Calculated properties

Calculations on Au2CuAl in Cmmm with LDA (VWN) yield a density of states N(E) averaged over approximately E_F ± 0.2 eV of 0.272 states/eV per atom and a ⟨v_F⟩ of 11.09 10⁵ m/s.
With MS-B86bl, we obtain for ZrTiAg in I4mm a density of states N(E) averaged over approximately E_F ± 0.2 eV of 0.572 states/eV per atom and a ⟨v_F⟩ of 3.524 10⁵ m/s.
With PBEsol+SOC, we obtain for RhCu2In in P4/mmm a density of states N(E) averaged over approximately E_F ± 0.2 eV of 0.249 states/eV per atom.
Calculations on Mn3Pt in Pm-3m with r²SCAN+SOC yield a density of states N(E) averaged over approximately E_F ± 0.2 eV of 1.107 states/eV per atom, a largest single-site spin moment (m_max) of 3.074 Bohr magnetons and a maximum magnitude of the site-projected orbital moment of 0.058 Bohr magnetons. Measurements on it find an ordered moment of 3 μB (for Mn, give or take 0.3, at 77 K, by neutron diffraction, on a powder).
Calculations on Eu2Au4ZnGaIn2 in C222 with HSE06 hybrid DFT yield a density of states N(E) averaged over approximately E_F ± 0.2 eV of 0.418 states/eV per atom, a spin polarization near the Fermi level of 0.55 % and a largest single-site spin moment (m_max) of 6.990 Bohr magnetons.
Calculations on Heusler TaCo2Al (biaxial ε_∥ = -1.5%, (001) plane) with HSE06 hybrid DFT yield a density of states N(E) averaged over approximately E_F ± 0.2 eV of 0.142 states/eV per atom, a spin polarization near the Fermi level of 95.33 %, a largest single-site spin moment (m_max) of 1.355 Bohr magnetons, an elastic strain energy of 6.697 meV per atom and a mean biaxial stress (tension positive) of -5.440 GPa. As measured, unstrained TaCo2Al (Fm-3m) has an ordered moment of 0.75 μB (for Co).
With r2SCAN meta-GGA, we obtain for Ti2VCu in P4_2/mmc (fixed Ti2VAu cell) a density of states N(E) averaged over approximately E_F ± 0.2 eV of 0.946 states/eV per atom.
With HSE06 hybrid DFT, we obtain for TaNbW2C2 in P3m1 a density of states N(E) averaged over approximately E_F ± 0.2 eV of 0.305 states/eV per atom.